| compound | space group | system | method | volume [Å³ per atom] | experimental value |
|---|---|---|---|---|---|
| tetragonal Li2TlI3 | P-4m2, No. 115 | at p = 1 GPa | DFT (LDA) | 30.5 | - |
| In4Se3S | R3m | - | rVV10 | 29.8 | - |
| BaLaNO | R3m | - | AM05 | 19.6 | - |
| tetragonal ScZr3Al2 | P-4m2, No. 115 | - | DFT-PBEsol | 20.8 | - |
| orthorhombic Ca3SnF2 | Cmcm, No. 63 | (001)-plane biaxial strain: +0.8% | DFT (r2SCAN) | 23.1 | - |
| tetragonal Cr2Mn3Al | P4/mmm, No. 123 | at p = 5 GPa | hybrid DFT (HSE06) | 10.9 | - |
| cubic VCo3Se4 | P-43m, No. 215 | - | DFT (r2SCAN) | 18.6 | - |
| rhombohedral K4CdAsP | R3m, No. 160 | - | DFT-PBEsol | 36.3 | - |
| orthorhombic La3Tl2 | Immm, No. 71 | - | DFT-PBEsol | 31.3 | - |
| 4H-silicon carbide | P63mc, No. 186 | - | DFT-PBEsol | 10.3 | SiC (R3m): volume 10.36 Å³/atom (diffraction) |
| orthorhombic SiGe | Imm2, No. 44 | at p = 1 GPa | GFN1-xTB (tight binding) | 24.0 | - |
| Co2PdPt5 | I4/mmm | +1.2% uniaxial strain along [001] | r2SCAN+rVV10 | 14.3 | - |
| monoclinic Mg2TeS | Cm, No. 8 | - | PET-MAD-S 1.6 (machine-learned potential) | 27.7 | - |
| trigonal CsRbLiRhBr6 | P3m1, No. 156 | - | AM05 | 31.7 | - |
| Y2ScZn3 | P4/mmm | - | BEEF-vdW | 21.7 | - |
| In3Al4P4As3 | R3m | - | PET-OMat-S (machine-learned potential) | 24.3 | - |